When a 2D sheet of monoclinic Sb2 Se1 Te2 (No. 10) (2 layers) is calculated with HSE06+D3, the calculated smallest direct gap is 0.747 eV. In experiments on bulk Sb2 Se1 Te2 (alloy, R-3m), the band gap is 0.38 eV (4.2 K, infrared transmission).
We ran r2SCAN on the (10-10) surface of LiRhS2 (P-3m1) (6.2 Å film) and found that its specific surface energy is 0.96 J/m2.
When a (001)-oriented surface of monoclinic Ca2 F8 Rh1 (No. 12) (4.2 Å film) is calculated with vdW-DF2, the magnetic moment is 0.09 μ_B/atom.
We ran LDA on a (001)-oriented surface of monoclinic Au2 Ni1 (No. 12) (20.1 Å film) and found that its magnetic moment is 0.09 μ_B/atom.
When the (010) surface of RhNbO4 (P2/c) (17.1 Å film) is calculated with r²SCAN+D3(BJ), the EA is 5.79 eV.
We ran r2SCAN on a (100)-oriented surface of orthorhombic Mg2 O3 Zn1 (No. 36) (14.7 Å film) and found that its EA is 2.54 eV.
We ran PBEsol on a (311)-oriented surface of γ′-TiCo3 (4.3 Å film) (remark: doubtful) and found that its magnetic moment is 0.73 μ_B/atom.
When the Ga_In defect in orthorhombic In2 P1 Pt8 (No. 65) (1 in 6) is calculated with r2SCAN, the density of electronic states g(E) within roughly 0.4 eV on either side of the Fermi level is 0.437 states/eV per atom.
When a neutral Sb vacancy in Pd3Sb2 (Ibam) (30-atom cell, Pd-rich) is calculated with PBEsol, the E_form is 1.41 eV.
When the (110) surface of RhBi2 (P-1) (9.7 Å film) is calculated with r2SCAN, the average nearest-neighbor distance is 2.710 Å, the distance between the top and bottom atomic planes of the slab is 9.312 Å and the minimum interatomic distance is 2.607 Å.
When tetragonal Ga1 Ti1 Zn1 Zr1 (No. 119) is calculated with r2SCAN, the cell parameter a is 4.190 Å and the unit-cell edge length c is 7.706 Å.
When a (11-20)-oriented surface of rhombohedral Ba1 La1 Te2 (No. 166) (11.6 Å film) is calculated with PBEsol, the calculated energy band gap is 0.00 eV.
When the (010) surface of VNiSi (Pnma) (3.5 Å film) is calculated with PBEsol+DMFT, the maximum PM-phase persistent d-shell moment is 0.972 μ_B, the largest equal-time local magnetic moment of any d shell is 2.166 μ_B and the quasiparticle mass enhancement factor m*/mb is 1.837.
We ran r2SCAN on a (11-20)-oriented surface of rhombohedral Al1 Cu4 Pt3 (No. 160) (6.8 Å film) and found that its work function Φ is 4.71 eV.
We ran HSE12s on a neutral Pd vacancy in Sc4CoPd2Zn (R-3m) (32-atom cell) and found that its density of electronic states g(E) within roughly 0.4 eV on either side of the Fermi level is 0.466 states/eV per atom.
When a (100)-oriented surface of tetragonal Al2 Ga2 Mg1 (No. 139) (10.3 Å film) is calculated with r²SCAN+SOC (remark: doubtful), the density of electronic states g(E) within roughly 0.2 eV on either side of the Fermi level is 0.352 states/eV per atom.
When a (010)-oriented surface of orthorhombic Ga2 Ir3 La3 (No. 63) (11.8 Å film) is calculated with r²SCAN+D3(BJ), the density of electronic states g(E) within roughly 0.2 eV on either side of the Fermi level is 0.517 states/eV per atom.
We ran GFN1-xTB (tight binding) on trigonal Pt3 S3 Se2 Te1 (No. 156) and found that its density of electronic states g(E) within roughly 0.4 eV on either side of the Fermi level is 0.241 states/eV per atom.
We ran PBEsol on a (101)-oriented surface of tetragonal Ag1 Pd1 Sn4 (No. 123) (3.8 Å film) (remark: doubtful) and found that its density of electronic states g(E) within roughly 0.2 eV on either side of the Fermi level is 0.556 states/eV per atom.
When the Ni_Pb defect in alpha-lead dioxide (1 in 8) is calculated with r2SCAN, the energy of substitution is 1.69 eV.
We ran SCAN+rVV10 on rhombohedral Ge3 Se1 Sn2 Te4 (No. 160) and found that its conduction-band effective mass is 0.31 m_0.
We ran PBEsol on cubic Br6 Cs1 Rb1 Sn1 (No. 216) (remark: doubtful) and found that its directionally averaged hole effective mass (harmonic mean) is 1.088 m_0.
We ran r2SCAN on Ge substituting for P in Ga3AlP2As2 (Cmm2) (1 in 8) and found that its calculated largest energy gap near the Fermi level is 1.359 eV and its calculated energy of the lowest unoccupied state relative to the highest occupied state is 0.000 eV.
We ran optB88-vdW on a (101)-oriented surface of tetragonal Ga4 La9 (No. 87) (9.3 Å film) and found that its work function Φ is 2.76 eV.
We ran r2SCAN on a neutral N vacancy (site 1 of 8) in InGaAl2N4 (Pm) (32-atom cell) (remark: doubtful: the moment doesn't fit the electron count, so bands are partly filled on this k-mesh) and found that its total spin moment ms of the cell is 0.875 μ_B and its largest local magnetic moment (spin contribution) is 0.052 μ_B.
When the Cu_Co defect in tetragonal Co1 Ni1 Ti1 Zn1 (No. 119) (1 in 8) is calculated with r2SCAN, the energy of substitution is 0.36 eV.
We ran PBEsol on a slab cut parallel to the (110) plane of Cu2 Gd1 In1 (about 9 Å thick, with Hf for the outermost Gd) and found that its work function Φ is 4.43 eV.
When the Sn_Sb[0] defect in rhombohedral Pd2 Sb1 Sn4 (No. 166) (28-atom cell) is calculated with LDA, the density of electronic states g(E) within roughly 0.4 eV on either side of the Fermi level is 0.460 states/eV per atom.
We ran PBEsol on a (11-20)-oriented surface of rhombohedral Al1 Cr1 F6 (No. 148) (9.9 Å film) and found that its magnetic moment is 0.38 μ_B/atom.
We ran HSE06 on a slab cut parallel to the (010) plane of Mn1 Pd1 Te4 (about 8 Å thick ({11-20} on the underlying hexagonal axes), with Ni for the outermost Mn) (remark: doubtful) and found that its density of electronic states g(E) within roughly 0.2 eV on either side of the Fermi level is 0.326 states/eV per atom.
When As substituting for O in 2H-CuAlO2 (P63/mmc) (1 in 16) is calculated with r2SCAN, the total spin moment ms of the cell is 1 μ_B and the largest local magnetic moment (spin contribution) is 0.205 μ_B.
When a (001)-oriented surface of orthorhombic Al1 La3 Mg1 (No. 63) (5.4 Å film) is calculated with HSE12, the density of electronic states g(E) within roughly 0.2 eV on either side of the Fermi level is 0.672 states/eV per atom.